Q: What does DFT-r2SCAN give for MoReTe4 (P-6m2)?
A: The density of states within about 0.2 eV of the Fermi energy is 0.314 states/eV per atom, the spin polarization around the Fermi energy is 79.04 % and the largest on-site spin moment is 0.902 μB.

Q: What does DFT (LDA) give for low quartz (silicon(IV) oxide)?
A: The min. optical phonon freq. at Γ (imag. as negative) is 128.9 cm^-1.

Task: estimate the DFT-PBEsol result for monoclinic In2AlGaO6 (Cm).
Answer: calculated energy band gap 1.73 eV

Q: What does DFT (LDA) give for hexagonal tungsten(IV) sulfide (WS2) (P6_3/mmc) ((0001) plane strained biaxially by +0.8%)?
A: The calculated energy band gap is 0.80 eV.
In experiments on unstrained WS2 (2H, P63/mmc), the band gap is 1.4 eV (bulk, indirect).

Q: What does DFT-PBE give for trigonal InGa7P8 (P3m1) ((0001) plane strained biaxially by +3%)?
A: The calculated energy band gap is 0.66 eV.

Task: estimate the r2SCAN+rVV10 result for trigonal Sn3SiGe4 (P3m1).
Answer: density of states within about 0.2 eV of the Fermi energy 0.162 states/eV per atom

Task: estimate the DFT-PBEsol result for PbZrO2Se (P4/mmm) (at 2.5 GPa) (remark: without LO-TO splitting).
Answer: highest-frequency Γ mode without LO–TO splitting 431 cm^-1

Q: What does DFT-PBEsol give for Ni3Cu3Sn2 (Amm2) (-1.5% biaxial strain in the (001) plane)?
A: The longest Sn–neighbour distance in the first coordination sphere is 2.719 Å and the lattice strain Δd/d_0 of the (001) planes is 1.681 %.

Q: What does DFT-PBE give for orthorhombic ScTaB4 (Pmmm) ((001) plane strained biaxially by -0.5%)?
A: The density of states within about 0.2 eV of the Fermi energy is 0.114 states/eV per atom, the elastic strain energy is 0.964 meV/atom and the average in-plane stress (σ_xx + σ_yy)/2 (tensile > 0) is -3.167 GPa.

Q: What does DFT-PBE give for Zn2ZrTiO6 (C2/m) (+2% biaxial strain in the (001) plane, other dimensions held)?
A: The electron band mass is 1.28 m0.

Q: What does SevenNet-l3i5 (machine-learned potential) give for orthorhombic Fe2PtPd3Ni2 (Pmm2)?
A: The min. optical phonon freq. at Γ (imag. as negative) is 76.14 cm^-1.

Task: estimate the PBEsol+U result for cubic BiRuO3 (Pm-3m).
Answer: magnetic moment 0.19 μB/atom

Task: estimate the DFT-PBEsol result for orthorhombic Ti2S3O (Amm2) (uniaxial strain ε = -0.8% along [010]).
Answer: volume per atom 16.1 Å³/atom

Q: What does DFT-PBE give for trigonal Sn3SiC2 (P3m1) (at 3 GPa)?
A: The cell length a is 3.288 Å, the c-axis lattice parameter is 11.81 Å, the ρ is 6.131 g/cm^3, the ⟨d_NN⟩ is 2.172 Å and the average first-shell bond length around the Sn site is 2.236 Å.

Q: What does SevenNet-0 (machine-learned potential) give for Ga2AlP3 (P3m1)?
A: The Hill shear modulus is 28.54 GPa, the Young's modulus (Voigt–Reuss–Hill average) is 75.97 GPa, the elastic tensor component C11 is 117.1 GPa, the elastic tensor component C12 is 56.40 GPa, the elastic tensor component C13 is 51.53 GPa and the elastic tensor component C33 is 120.7 GPa.

Q: What does r2SCAN+rVV10 give for NbWTe4 (P-6m2)?
A: The density of states within about 0.2 eV of the Fermi energy is 0.526 states/eV per atom.

Q: What does DFT-PBE give for rhombohedral copper(I) gallium oxide (CuGaO2) (R3m) (at 3 GPa)?
A: The volume per atom is 12.2 Å³/atom.
In the lab, CuGaO2 (R-3m) at ambient pressure shows a volume of 11.32 Å³/atom (diffraction).

Task: estimate the PET-OMAD-S (machine-learned potential) result for an isolated sheet of BiSb5Se9 (+0.8% in-plane uniaxial strain perpendicular to the shortest lattice vector).
Answer: elastic strain energy 0.261 meV/atom and uniaxial stress as force per unit width (positive for tension) 0.363 N/m

Task: estimate the DFT (LDA) result for orthorhombic titanium orthosilicate (TiSiO4) (Cmmm).
Answer: volume per atom 8.9 Å³/atom

Q: What does rev-vdW-DF2 give for monoclinic Sn3GeSe4 (Cm)?
A: The average first-shell bond length around the Se site is 2.885 Å.

Task: estimate the DFT-PBE result for orthorhombic CdBiS2Cl (Pnma) ((100) plane strained biaxially by -1%).
Answer: electron band mass 0.38 m0

Q: What does optB88-vdW give for monoclinic Ta2NbSe2Te4 (Cm) (uniaxial strain ε = +1.5% along [001])?
A: The volume per atom is 26.5 Å³/atom.

Q: What does DFT-PBEsol give for monoclinic InAl5N6 (Cm)?
A: The cell length a is 16.59 Å, the unit cell dimension b is 3.169 Å, the c-axis lattice parameter is 5.119 Å, the ρ is 4.119 g/cm^3, the ⟨d_NN⟩ is 1.906 Å and the cell angle beta (conventional cell) is 90.26 degrees.

Task: estimate the DFT-PBE result for Y2AlVO7 (Cm) (remark: doubtful).
Answer: electron band mass 3.70 m0